In the lab, LiBr (Fm-3m) shows a volume of 20.81 Å³/atom (diffraction). Within r2SCAN+rVV10, LiBr (space group I4/mmm, No. 139) is found to have an average volume per atom of 23.9 Å³ per atom.
MgSiN2 (space group P3m1, No. 156) was studied in DFT-PBE, where its average volume per atom equals 11.1 Å³ per atom.
ZnGeO2 (space group P4/nmm) was studied in rVV10, where its density equals 4.996 g/cm3, its nearest-neighbor distance averaged over all atoms equals 2.042 Å, its lattice parameter a equals 3.834 Å, its unit-cell parameter c equals 7.690 Å and its ⟨d⟩ from the Zn site to its 4 NNs equals 2.004 Å.
Ta2WPtSi4 (space group Pm, No. 6) was studied in DFT-PBEsol, where its computed electronic band gap equals 0.00 eV.
Au2O2Se (space group I4/mmm, No. 139) was studied in PBE+D3, where its average volume per atom equals 14.8 Å³ per atom.
Within DFT-HSE06, Al3BSb2As2 (space group Pmm2, No. 25) is found to have a computed lowest direct band-gap energy E_dir of 0.677 eV.
Within DFT-PBEsol, HfWO5 (space group Pmn21) (-1% biaxial strain in the (010) plane) is found to have a computed lowest direct band-gap energy E_dir of 0.865 eV.
AlPt3 (space group Pm-3m, No. 221) (cell parameters taken from FePt3) was studied in DFT-PBEsol (remark: without LO-TO splitting), where its highest phonon wavenumber at q = 0 (without LO–TO splitting) equals 233 cm⁻¹.
A sheet of Ga2SeS was studied in DFT (LDA) (remark: without LO-TO splitting), where its highest phonon wavenumber at q = 0 (without LO–TO splitting) equals 353 cm⁻¹.
In experiments on unstrained SiC (6H, P63mc), the hole mass is 1 m_e. Within DFT-PBE, 6H-SiC (ε_biax = +2% in the (0001) plane) is found to have a hole conductivity effective mass (directional harmonic mean) of 0.508 m_0.
Experimentally, V (Im-3m) has a volume of 13.85 Å³/atom (300 K, diffraction). hcp V (space group P63/mmc) was studied in RPBE, where its average volume per atom equals 14.2 Å³ per atom.
TiPtSi (space group F-43m, No. 216) (cell parameters taken from HfPtSi) was studied in DFT-HSE06, where its computed electronic band gap equals 1.60 eV.
Within DFT-PBEsol, a sheet of MoReTe4 (remark: doubtful) is found to have a formation energy from the elements of -0.01 eV per atom.
Within DFT-PBE, NiAu (space group R-3m, No. 166) (under biaxial strain of -3% in the (0001) plane, other dimensions fixed) is found to have a DOS near EF (about ±0.2 eV) of 1.182 states/eV per atom, a mean Fermi speed of 3.035 10⁵ m/s, a spin polarization near EF of -64.02 %, a maximum spin magnetic moment on a single atom of 0.400 Bohr magnetons, an elastic strain energy of 32.99 meV/atom and an avg. in-plane stress (+ = tension) of -13.29 GPa.
MgZn3Te4 (space group Amm2, No. 38) was studied in DFT-r2SCAN, where its longest Zn–neighbour distance in the first coordination sphere equals 2.686 Å.
Within PBE+D3(BJ), VSSe (space group P-6m2, No. 187) is found to have an average volume per atom of 17.7 Å³ per atom.